Sc2GaAlO6 (No. 187), +1.6% [0001] uniaxial strain | r²SCAN | calculated E_gap: 3.75 eV
MgCl2 (No. 136) | GLLB-SC | calculated E_gap: 8.32 eV [experiment: MgCl2 (R-3m): band gap = 9.2 eV]
TiHfC2 (P4/mmm) | PW91 | calculated E_gap: 0.00 eV
Nb4InC3 (No. 194), +1.6% [0001] uniaxial strain | vdW-DF2 | calculated E_gap: 0.00 eV
ZrNbCu2 (Pmma) | PBEsol | calculated E_gap: 0.00 eV
InNbO4 (I-4m2), at 15 GPa | HSE06@PBE | calculated E_gap: 3.88 eV
AlMoN2 (No. 164) | revPBE | calculated E_gap: 0.00 eV
Cu2O (No. 224) | GW (G₀W₀@PBE) | calculated E_gap: 1.32 eV [experiment: band gap = 2.2 eV (cuprite)]
BaFeHfO4 (No. 107) | LDA | calculated E_gap: 0.00 eV
GaP (No. 166), biaxial ε_∥ = +2%, (11-20) plane | WC | calculated E_gap: 0.46 eV [experiment: unstrained GaP (sphalerite): band gap = 2.3 eV]
Ba3HfF10 (No. 47) | HSE06@PBE | calculated E_gap: 7.78 eV
PtSnS (No. 198), sheared by +1.12% between the [110] and [001] axes | PBEsol | calculated E_gap: 0.64 eV
Rb2KBiF6 (Fm-3m) | WC | calculated E_gap: 4.74 eV
ordered Ta0.5Nb0.5Co3 (No. 123), +1.6% [001] uniaxial strain | PW91 | calculated E_gap: 0.00 eV
ordered InSb0.25As0.75 (No. 156) | PBEsol0 | calculated E_gap: 0.72 eV
ScBN2 (No. 156), pressure: 4 GPa | GW (G₀W₀@PBE) | calculated E_gap: 2.80 eV
ordered W0.5Mo0.5Si2 (No. 3), biaxial ε_∥ = +3%, (001) plane | PBE | calculated E_gap: 0.00 eV
RbLiPb2Cl6 (No. 123) | PBE | calculated E_gap: 2.18 eV
InSc3O6 (No. 8) | PBE | calculated E_gap: 3.25 eV
Pt4SeS7, sheet, +1% biaxial strain in its plane | HSE06@PBE | calculated E_gap: 2.40 eV
MgZn2O3 (No. 119), +2.4% (001) biaxial strain, out-of-plane dimension fixed | vdW-DF-C09 | calculated E_gap: 1.40 eV [experiment: MgZn2O3 (alloy, P63mc): band gap = 3.99 eV (film, optical transmission)]
TaWCN (No. 174) | PBEsol | calculated E_gap: 0.00 eV
WS2 (P63/mmc), at 1 GPa | HSE06 | calculated E_gap: 1.28 eV [experiment: WS2 (2H, P63/mmc) at ambient pressure: band gap = 1.3 eV (indirect)]
Ga3Al3NP5 (No. 25) | PBE | calculated E_gap: 1.15 eV